{"compound": "NV3", "space_group": "C222_1", "system": "(131) face", "method": "r2SCAN meta-GGA", "surface energy [J/m²]": 2.73}
{"compound": "Cs2P2Sn", "space_group": "Ibam", "method": "r2SCAN+rVV10", "density [g/cm³]": 4.05, "energy above competing phases [meV/atom]": 9, "cohesive energy [eV/atom]": 2.95}
{"compound": "CaCo2Zn2", "space_group": "I4/mmm", "system": "(101) face", "method": "r2SCAN meta-GGA", "surface energy [J/m²]": 1.01}
{"compound": "Sc4BeB3O2", "space_group": "P-6m2", "system": "spin-orbit: if heavy", "method": "r2SCAN meta-GGA", "resistivity at 300 K of a square wire 8 nm wide in r2SCAN, with any correction for spin-orbit coupling [μΩ cm]": 43.6}
{"compound": "CdMoO6Ti", "space_group": "P3", "method": "r2SCANh", "static dielectric constant": 24.1}
{"compound": "Ag2CdSiTe4", "space_group": "I-42m", "system": "temperature: 300, bands: hse06, carriers: holes, doping: 19", "method": "perturbation theory (r2SCAN)", "electronic permittivity, as AMSET was given it": 9.4}
{"compound": "B20 ruthenium monosilicide", "method": "r2SCAN meta-GGA", "net magnetic moment [μB per atom]": 0.00}
{"compound": "Nb2V4O9", "space_group": "P-3c1", "method": "r2SCANh", "theoretical least direct gap [eV]": 1.32, "theoretical band gap with spin-orbit coupling [eV]": 1.28, "density [g/cm³]": 5.47}
{"compound": "ClDyI3In", "space_group": "P2_1/c", "method": "r2SCAN+rVV10", "change of the mean refractive index with pressure [10⁻³ per GPa]": 94.23, "largest stress-optic coefficient [per TPa]": 74.42, "largest acousto-optic figure of merit for longitudinal sound [10⁻¹⁵ s³/kg]": 234.10, "largest Brillouin figure n⁷p²/ρv [10⁻⁹ m² s/kg]": 2056.8}
{"compound": "NaAu2Tl", "space_group": "Pmma", "method": "HSE06, intrinsic part, bands filled at 300 K", "spin Hall conductivity in HSE06 [ħ/e S/cm]": 274, "spin Hall conductivity in HSE06 with the spin along its own flow [ħ/e S/cm]": 407}
{"compound": "KCu3S2", "space_group": "P-3m1", "experimental value": "KCu3S2 (C2/m): band gap 1.46 eV (powder, UV-vis absorption)", "method": "DD-r2SCANH with spin-orbit coupling", "theoretical band gap [eV]": 2.53}
{"compound": "NNa2Sr2", "space_group": "P-3m1", "method": "r2SCAN meta-GGA", "formation energy [eV per atom]": -0.41}
{"compound": "Hg6Pr", "space_group": "P4/mmm", "system": "(112) face", "method": "r2SCAN meta-GGA", "surface energy [J/m²]": 0.51}
{"compound": "FN2Nb2O", "space_group": "Cmmm", "system": "wavelength: 633, thickness: 10", "method": "DFT (PBEsol)", "redness a*": 0.00, "yellowness b*": -11, "chroma C*": 11, "share of sunlight that a flat surface absorbs [%]": 56, "transmittance of daylight through a film 10 nm thick [%]": 71, "width of the hyperbolic range of photon energy [eV]": 0.31}
{"compound": "BaC7", "space_group": "Cmmm", "system": "spin-orbit: if heavy", "method": "phonons alone in r2SCAN, at 300 K", "phonon-limited resistivity at 300 K in r2SCAN, with any correction for spin-orbit coupling [μΩ cm]": 17.05, "mean free path of electrons at 300 K in r2SCAN, with any correction for spin-orbit coupling [nm]": 9.2}
{"compound": "Cu2S2Se2SiZn", "space_group": "C2", "method": "r2SCAN meta-GGA", "formation energy [eV per atom]": -0.58}
{"compound": "monoclinic bismuth chromite", "system": "gap: HSE06, wavelength: 193, thickness: 500", "method": "r2SCAN+U with independent particles and HSE06's gap, at long wavelengths", "long-wave refractive index by independent particles": 2.46, "long-wave birefringence by independent particles": 0.046}
{"compound": "La2MgO4", "space_group": "Cmce", "method": "PBE0", "electronic permittivity": 4.15, "lowest optical vibration at Γ [cm⁻¹]": 52, "highest vibration at Γ, with the longitudinal shift [cm⁻¹]": 704, "mean frequency of the polar vibrations [cm⁻¹]": 107}
{"compound": "Hg2KSb2Sr", "space_group": "P-3m1", "method": "r2SCAN meta-GGA", "volume [Å³ per atom]": 32.8}
{"compound": "CdInKSe3", "space_group": "Cc", "method": "r2SCAN+rVV10", "formation energy [eV per atom]": -0.98}
{"compound": "PbTi3O7", "space_group": "P21/m", "method": "DD-r2SCANH with spin-orbit coupling", "excess of the least direct gap over the band gap by DD-r2SCANH [eV]": 0.36}
{"compound": "Ag3Ba2InSn4", "space_group": "P-4m2", "method": "r2SCAN meta-GGA", "shear modulus [GPa]": 17, "Young's modulus [GPa]": 47}
{"compound": "terbium orthoborate", "space_group": "R-3c", "method": "r2SCAN meta-GGA", "bulk modulus [GPa]": 151}
{"compound": "InNbO3", "space_group": "P1", "system": "no spin", "method": "r2SCAN meta-GGA", "theoretical band gap [eV]": 0.82}
{"compound": "BiGaO3", "space_group": "Pmc21", "method": "r2SCAN meta-GGA", "least principal strain coefficient in a field along the polar axis [pC/N]": -7.4, "largest piezoelectric shear coefficient [pC/N]": 82.6, "largest coupling of a shear thickness vibration [%]": 28.7}
{"compound": "NaTmZnS3", "space_group": "R3m", "method": "r2SCAN+rVV10", "formation energy [eV per atom]": -1.73}
{"compound": "copper cobaltite", "space_group": "I4_1/amd", "method": "r2SCAN+U", "volume [Å³ per atom]": 9.2}
{"compound": "LiMg5RbTe8Zn2", "space_group": "C2", "method": "r2SCAN meta-GGA", "formation energy [eV per atom]": -0.91}
{"compound": "Al5Ba4GaO16W", "space_group": "I-4m2", "system": "(112) face", "method": "r2SCAN meta-GGA", "ionization potential [eV]": 4.77}
{"compound": "LiCu5AgBe3", "space_group": "P4mm", "system": "spin-orbit: if heavy", "method": "r2SCAN with the coupling to phonons", "Sommerfeld coefficient γ in r2SCAN, with any correction for spin-orbit coupling [mJ/(mol K²)]": 8.11}
{"compound": "Pr2O2Te", "space_group": "I4/mmm", "system": "temperature: 300", "method": "r2SCAN+rVV10", "lattice thermal conductivity in its best direction at 300 K by the Boltzmann equation in r2SCAN [W/(m K)]": 11.39, "mean lattice thermal conductivity with one isotope of each element at 300 K by the Boltzmann equation in r2SCAN [W/(m K)]": 9.22, "share of the heat-carrying phonons' scattering that is by four-phonon collisions at 300 K by the Boltzmann equation in r2SCAN [%]": 13.0, "free path beyond which half of the heat is carried at 300 K by the Boltzmann equation in r2SCAN [nm]": 22.9, "lattice thermal conductivity along a at 300 K by the Boltzmann equation in r2SCAN [W/(m K)]": 11.39, "lattice thermal conductivity along b at 300 K by the Boltzmann equation in r2SCAN [W/(m K)]": 11.39}
{"compound": "TlCuS", "space_group": "P4/nmm", "system": "temperature: 900, bands: hse06, carriers: electrons, doping: 19", "method": "perturbation theory (r2SCAN)", "electronic permittivity, as AMSET was given it": 12.7}